B3LYP run on HfVO4 (#12) finished: calculated width of the largest electronic gap close to E_F = 3.216 eV, calculated highest occupied to lowest unoccupied eigenvalue gap = 3.216 eV, largest local spin magnetic moment μ_spin = 0.783 μ_B
GW (G0W0 from r2SCAN) run on beta-Al2TiO5 (Cmcm), B substituting for Al, 1 in 12 finished: calculated width of the largest electronic gap close to E_F = 5.533 eV, calculated highest occupied to lowest unoccupied eigenvalue gap = 5.533 eV
GW (G0W0 from r2SCAN) run on GeS2 (#137) finished: calculated width of the largest electronic gap close to E_F = 2.771 eV, calculated highest occupied to lowest unoccupied eigenvalue gap = 2.771 eV; vs experiment: GeS2 (amorphous): optical gap 3.15 eV
HSE06 run on Sr2IrNiO6 (#87) finished: calculated width of the largest electronic gap close to E_F = 1.538 eV, calculated highest occupied to lowest unoccupied eigenvalue gap = 1.538 eV, largest local spin magnetic moment μ_spin = 1.791 μ_B
HSE06 run on AcCuTeO6 (#149), neutral missing O atom, 27 atoms/cell finished: calculated width of the largest electronic gap close to E_F = 2.411 eV
B3LYP run on InGa2P3 (#6) finished: calculated width of the largest electronic gap close to E_F = 2.203 eV, calculated highest occupied to lowest unoccupied eigenvalue gap = 2.203 eV
HSE06 run on AgCuZnSnTe4 (#82), substitutional In on the Sn site, substituted fraction x = 1/4 finished: calculated width of the largest electronic gap close to E_F = 0.457 eV, calculated highest occupied to lowest unoccupied eigenvalue gap = 0.000 eV
RS-DDH run on K2NaCrF6 (Fm-3m) finished: calculated width of the largest electronic gap close to E_F = 9.110 eV, calculated highest occupied to lowest unoccupied eigenvalue gap = 9.110 eV, largest local spin magnetic moment μ_spin = 2.588 μ_B
r²SCAN run on Ga2AlP3 (#9), neutral missing Al atom, 48 atoms/cell (remark: doubtful: the moment doesn't fit the electron count, so bands are partly filled on this k-mesh) finished: calculated width of the largest electronic gap close to E_F = 1.333 eV, calculated highest occupied to lowest unoccupied eigenvalue gap = 0.000 eV
HSE06 run on ZrNb3O6 (#148), substitutional vanadium on the Nb site, substituted fraction x = 1/12 finished: calculated width of the largest electronic gap close to E_F = 1.969 eV, calculated highest occupied to lowest unoccupied eigenvalue gap = 1.969 eV
DD-r2SCANH run on LaInO3 (#194), substitutional Ba on the La site, substituted fraction x = 1/6 (remark: doubtful: the k-mesh, or the interpolation on it, may be too coarse) finished: calculated width of the largest electronic gap close to E_F = 3.758 eV, calculated highest occupied to lowest unoccupied eigenvalue gap = 0.000 eV
HSE06 run on K3Ag3Sb2 (#166), substitutional Bi on the Sb site, substituted fraction x = 1/8 finished: calculated width of the largest electronic gap close to E_F = 1.749 eV, calculated highest occupied to lowest unoccupied eigenvalue gap = 1.749 eV
rSCAN run on MgAl2O4 spinel (Fd-3m), Cu substituting for Mg, 25% Cu (remark: doubtful: the cells may differ in a second way, such as a distortion that only some of them made, so their differences needn't come from the stated change) finished: calculated width of the largest electronic gap close to E_F = 3.880 eV, calculated highest occupied to lowest unoccupied eigenvalue gap = 0.440 eV
r2SCAN+D3(BJ) run on Na2SnF6 (#162), neutral Sn-on-Na antisite, 27 atoms/cell finished: calculated width of the largest electronic gap close to E_F = 3.658 eV, calculated highest occupied to lowest unoccupied eigenvalue gap = 0.000 eV
B1WC run on Tl2TeS3 (Pnma) finished: calculated width of the largest electronic gap close to E_F = 1.696 eV, calculated highest occupied to lowest unoccupied eigenvalue gap = 1.696 eV; vs experiment: smallest direct gap 1.61 eV (UV/Vis/NIR absorption)
r2SCAN+D3(BJ) run on Ba2LaRuO6 (#2) (remark: not the ground state) finished: calculated width of the largest electronic gap close to E_F = 0.983 eV, calculated highest occupied to lowest unoccupied eigenvalue gap = 0.983 eV